First-principles data

* Au2In2SnSb in P-4m2, #115: DFT (PBEsol) (remark: without LO-TO splitting) highest-frequency Γ mode without LO–TO splitting 138 1/cm
* Ga3Al2N4P in R3m, #160, +1% (10-10) biaxial strain, out-of-plane dimension fixed: DFT (r2SCAN) (remark: without LO-TO splitting) highest-frequency Γ mode without LO–TO splitting 736 1/cm
* BaMgCu in P4/nmm, on the lattice of BaMgAu: DFT (r2SCAN) (remark: without LO-TO splitting) highest-frequency Γ mode without LO–TO splitting 239 1/cm
* HfVSi2O7 in C2, #5: DFT (r2SCAN) (remark: without LO-TO splitting) highest-frequency Γ mode without LO–TO splitting 1191 1/cm
* CoMo in Pm-3m, #221: PET-OMat-S (machine-learned potential) (remark: not the ground state; without LO-TO splitting) highest-frequency Γ mode without LO–TO splitting 111 1/cm
* In3AlAs4 in R3m, #160, uniaxially strained by +1.6% along [11-20]: PET-OMat-S+D3(BJ) (machine-learned potential) (remark: without LO-TO splitting) highest-frequency Γ mode without LO–TO splitting 351 1/cm
* Sc4Sb3Se in Cmmm, #65: hybrid DFT (HSE06) (remark: without LO-TO splitting) highest-frequency Γ mode without LO–TO splitting 258 1/cm
* NbAl3 in P4/mmm, #123: PET-OMAD-S (machine-learned potential) (remark: without LO-TO splitting) highest-frequency Γ mode without LO–TO splitting 328 1/cm
* CaMg2Cd2 in I4/mmm, #139, in the CaMg2Zn2 lattice: DFT (PBEsol) (remark: without LO-TO splitting) highest-frequency Γ mode without LO–TO splitting 298 1/cm
* WRu2Pt in P4/mmm, #123: DFT (PBEsol) (remark: without LO-TO splitting) highest-frequency Γ mode without LO–TO splitting 211 1/cm
* MgCd4SeTe4 in Imm2, #44: DFT (PBEsol) (remark: without LO-TO splitting) highest-frequency Γ mode without LO–TO splitting 272 1/cm
* Mg2SeTe in R-3m, #166: PET-OMat-S (machine-learned potential) (remark: without LO-TO splitting) highest-frequency Γ mode without LO–TO splitting 295 1/cm
* YCo2P2 in I4/mmm, #139, (100)-plane biaxial strain: -0.8%: hybrid DFT (HSE06) (remark: without LO-TO splitting) highest-frequency Γ mode without LO–TO splitting 422 1/cm
* NaAlAsH in P6_3mc, #186: WC (remark: without LO-TO splitting) highest-frequency Γ mode without LO–TO splitting 1616 1/cm
* K5H4Cl in Immm, #71: SOGGA (remark: without LO-TO splitting) highest-frequency Γ mode without LO–TO splitting 713 1/cm
* Co2AlGe in P4/mmm, #123: DFT (r2SCAN) (remark: without LO-TO splitting) highest-frequency Γ mode without LO–TO splitting 355 1/cm
* Zn2SnGeSb4 in I-4, #82: DFT (PBEsol) (remark: without LO-TO splitting) highest-frequency Γ mode without LO–TO splitting 213 1/cm
* ZrTiAg in P4/nmm, #129: EAM (force field) (remark: without LO-TO splitting) highest-frequency Γ mode without LO–TO splitting 246 1/cm
* RbKAu2Se2 in P-3m1, #164: PET-OMat-S+D3(BJ) (machine-learned potential) (remark: without LO-TO splitting) highest-frequency Γ mode without LO–TO splitting 146 1/cm
* KMnTe2 in I-4m2, #119: DFT (PBEsol) (remark: without LO-TO splitting) highest-frequency Γ mode without LO–TO splitting 209 1/cm
* Y2BiO2 in I4/mmm, #139, uniaxially strained by +1.5% along [100]: DFT (r2SCAN) (remark: doubtful: the k-mesh, or the interpolation on it, may be too coarse; without LO-TO splitting) highest-frequency Γ mode without LO–TO splitting 536 1/cm
* MgZn5Te6 in P3m1: DFT (r2SCAN) (remark: without LO-TO splitting) highest-frequency Γ mode without LO–TO splitting 289 1/cm
* ZnHg3S4 in Amm2, on the lattice of ZnHg3Se4: BEEF-vdW (remark: without LO-TO splitting) highest-frequency Γ mode without LO–TO splitting 225 1/cm
* Y2Au3Si in R-3m, #166: DFT (PBEsol) (remark: without LO-TO splitting) highest-frequency Γ mode without LO–TO splitting 247 1/cm
* wurtzite ZnO, +2.4% (10-10) biaxial strain, out-of-plane dimension fixed: hybrid DFT (HSE06) (remark: without LO-TO splitting) highest-frequency Γ mode without LO–TO splitting 518 1/cm; vs expt.: ZnO (P63mc): highest zone-centre phonon 552 cm⁻¹ (the silent B1 mode, at 10 K, by inelastic neutron scattering, on a single crystal)
* CdZn3S3Se in R3m, #160, in the MgZn3S3Se lattice: DFT (PBEsol) (remark: without LO-TO splitting) highest-frequency Γ mode without LO–TO splitting 347 1/cm
* Mg2NiCu3 in R-3m, #166: hybrid DFT (HSE06) (remark: without LO-TO splitting) highest-frequency Γ mode without LO–TO splitting 304 1/cm
* MgZrIn6 in P4/mmm, #123: PET-MAD-S 1.6 (machine-learned potential) (remark: without LO-TO splitting) highest-frequency Γ mode without LO–TO splitting 175 1/cm
* Y6C3Se2S in C2/m, #12, at 3 GPa: DFT (r2SCAN) (remark: without LO-TO splitting) highest-frequency Γ mode without LO–TO splitting 475 1/cm
* AuCN in P6mm, #183: HSE06+D3 (remark: without LO-TO splitting) highest-frequency Γ mode without LO–TO splitting 2362 1/cm; vs expt.: highest zone-centre phonon 2236 cm⁻¹ (powder, infrared spectroscopy)
* PbZnS2 in Pmn2_1, #31, at 1 GPa: MACE-MPA-0 (machine-learned potential) (remark: without LO-TO splitting) highest-frequency Γ mode without LO–TO splitting 305 1/cm
* WO3 in Pbcn, +1% uniaxial strain along [100], other dimensions held: CHGNet 0.3.0 (machine-learned potential) (remark: without LO-TO splitting) highest-frequency Γ mode without LO–TO splitting 1047 1/cm